Simulation summary

| Compound | Symmetry | System | Functional | Average volume per atom [Å³/atom] | experiment |
|---|---|---|---|---|---|
| AuO | C2/m | - | r2SCAN meta-GGA | 16 | - |
| In7Pt3 | No. 229 | - | r2SCAN meta-GGA | 21 | volume 20.95 Å³/atom (293 K, diffraction) |
| MgHgCd2Se4 | I-42m | - | HSE06 hybrid DFT | 28 | - |
| LaBiOS2 | P4/nmm | - | r2SCAN+rVV10 | 23 | - |
| Al4Nb16C12O | No. 194 | spin polarization neglected | r2SCAN meta-GGA | 13 | - |
| AlCsTe3 | No. 14 | - | r2SCAN+rVV10 | 39 | - |
| HgAuK | No. 62 | - | r2SCAN meta-GGA | 28 | - |
| Al2Rb2Sb3 | No. 61 | - | r2SCAN+rVV10 | 34 | - |
| VSn8Hg7Ag16Se32 | No. 1 | - | r2SCAN+rVV10 | 27 | - |
| Ru3FeO8 | No. 71 | - | r2SCAN meta-GGA | 10 | - |
| Ag8IrGe8Si7P24 | No. 8 | - | r2SCAN meta-GGA | 20 | - |
| Sc3AsTe3 | I4132 | - | r2SCAN+rVV10 | 26 | - |
| CsTeF5 | No. 62 | - | r2SCAN+rVV10 | 19 | - |
| TcNb2Zr | No. 71 | - | r2SCAN meta-GGA | 18 | - |
| Zn3MgCa2 | No. 166 | - | r2SCAN+rVV10 | 21 | - |
| LaCaN | No. 129 | - | r2SCAN meta-GGA | 25 | - |
| Sr2BaSeO6 | No. 14 | spin polarization neglected | r2SCAN+rVV10 | 15 | - |
| Sn2Te3 | No. 166 | - | r2SCAN+rVV10 | 32 | - |
| NiZr4P | No. 124 | - | r2SCAN meta-GGA | 19 | - |
| PtSeS | P3m1 | - | r2SCAN+D4 | 20 | - |
| Hf7Ru(P2O7)8 | P1 | - | r2SCAN meta-GGA | 14 | - |
| NaCl-type GdSb | - | - | r2SCAN+rVV10 | 30 | volume 30.04 Å³/atom (diffraction) |
| TiNaRbO3 | No. 15 | - | HSE06 hybrid DFT | 15 | - |
| CaMgTe2O8 | P2/c | - | r2SCAN+rVV10 | 12 | - |
| Sr11GeV24O72 | No. 6 | - | r2SCAN meta-GGA | 12 | - |
| orthorhombic BiSbSe3 | Pnma | - | r2SCAN+rVV10 | 28 | - |
| GaCaF5 | No. 15 | - | r2SCAN meta-GGA | 14 | - |
| antiperovskite NiFe3N | - | - | r2SCAN meta-GGA | 11 | - |
| Sn2CuNiLa | No. 129 | - | r2SCAN meta-GGA | 21 | - |
| TaInO4 | No. 60 | - | r2SCAN meta-GGA | 12 | TaInO4 (P2/c): volume 11.98 Å³/atom (diffraction) |
| ThOTe | No. 129 | - | r2SCAN meta-GGA | 24 | volume 21.47 Å³/atom (diffraction) |
| Rh2LiSb | No. 225 | - | r2SCAN+rVV10 | 14 | - |